## Y4Bi2NbSbO14 [C2/m]
DFT-PBE results
energy of formation: -2.59 eV per atom

## hexagonal gallium telluride, two-dimensional crystal, 3 layers thick
DFT (LDA) results
electron affinity: 4.39 eV

## CdHgSeTe [R3m, No. 160], Sb atom occupying a Se lattice site, 1 of 7 replaced
HSE03 results
calculated gap between filled and empty levels: 0.000 eV
largest spin moment on one atom: 0.287 μB

## Fe2Pt3Ni [P2/m, No. 10], (001)-oriented surface, film thickness 19.8 Å
DFT-PBE results
work function: 5.13 eV

## NbMoSe3Te [P3m1, No. 156], neutral vacancy on the Mo sublattice, 24-site supercell
rev-vdW-DF2 results
density of states within about 0.4 eV of the Fermi level: 0.856 states/eV per atom

## BiInSe3 [P21/m, No. 11]
PBE0@PBE results
calculated band gap: 1.29 eV
measured: BiInSe3 (alloy, R-3m): band gap 0.85 eV (film, optical)

## Te11Se [C2, No. 5]
DFT-PBEsol results
lattice constant a: 14.78 Å
lattice constant b: 8.555 Å
lattice constant c: 5.902 Å
density: 6.600 g/cm³
mean distance to the nearest neighbour: 2.838 Å
β of the conventional cell: 90.17 °

## GaAl4P5 [Imm2, No. 44]
HSE06@PBE results
calculated band gap: 2.29 eV